First-principles data

Task: estimate the PET-MAD-S 1.6 (machine-learned potential) result for hexagonal V4SnC2Se (P-6m2, #187).
Answer: C44 90.08 GPa, Poisson's ratio (Hill) 0.254, polycrystalline longitudinal elastic wave velocity vl 6.300 km s⁻¹, vt (polycrystal) 3.619 km s⁻¹ and ΘD (elastic) 510.9 K

Task: estimate the PET-OMAD-S (machine-learned potential) result for tetragonal Li2ZnAsS4 (I-42m, #121) (remark: doubtful: the cell is unstable against strain in DFT).
Answer: C44 13.27 GPa, Poisson's ratio (Hill) 0.386, polycrystalline longitudinal elastic wave velocity vl 4.476 km s⁻¹, vt (polycrystal) 1.929 km s⁻¹ and ΘD (elastic) 238.6 K

Task: estimate the PET-MAD-S 1.6 (machine-learned potential) result for cubic Mg-Pt-Cu compound Mg2PtCu (Fm-3m, #225).
Answer: C44 69.76 GPa and Poisson's ratio (Hill) 0.368

Q: What does SevenNet-0 (machine-learned potential) give for tetragonal Li3AgCl4 (lithium silver chloride) (I-42m, #121)?
A: The C44 is 10.70 GPa, the Poisson's ratio (Hill) is 0.362, the polycrystalline longitudinal elastic wave velocity vl is 3.699 km s⁻¹, the vt (polycrystal) is 1.720 km s⁻¹ and the ΘD (elastic) is 203.4 K.

When AgInTe2 (I-42d) is measured, the longitudinal speed of sound is 3.12 km/s (at room temperature, by ultrasonic pulse-echo, on a polycrystal) and the transverse speed of sound is 1.504 km/s (polycrystal, 295 K, ultrasonic pulse-echo). When AgInTe2 (chalcopyrite, I-42d) is measured, the Debye temperature is 156 K (calorimetric, 0 K value, low-temperature specific heat).
Task: estimate the PET-OMAD-S (machine-learned potential) result for rhombohedral AgInTe2 (silver indium telluride) (R-3m, #166).
Answer: C44 31.35 GPa, Poisson's ratio (Hill) 0.336, polycrystalline longitudinal elastic wave velocity vl 3.293 km s⁻¹, vt (polycrystal) 1.635 km s⁻¹ and ΘD (elastic) 184.2 K

Task: estimate the DFT (LDA) result for cubic Mg-Hf-Ir-Rh compound MgHfIrRh (F-43m, #216).
Answer: C44 100.7 GPa, Poisson's ratio (Hill) 0.326, polycrystalline longitudinal elastic wave velocity vl 4.779 km s⁻¹, vt (polycrystal) 2.428 km s⁻¹ and ΘD (elastic) 326.0 K

Task: estimate the PET-OMat-S (machine-learned potential) result for rhombohedral Ti-Al compound Ti3Al2 (R-3m, #166).
Answer: C44 59.81 GPa, Poisson's ratio (Hill) 0.325, polycrystalline longitudinal elastic wave velocity vl 6.552 km s⁻¹, vt (polycrystal) 3.333 km s⁻¹ and ΘD (elastic) 436.3 K

Task: estimate the DFT-PBEsol result for Na6O2S (P-31m).
Answer: C44 18.93 GPa, max. Γ phonon freq. (computed cell) 384.1 cm⁻¹, Poisson's ratio (Hill) 0.278, polycrystalline longitudinal elastic wave velocity vl 5.108 km s⁻¹, vt (polycrystal) 2.833 km s⁻¹ and ΘD (elastic) 345.0 K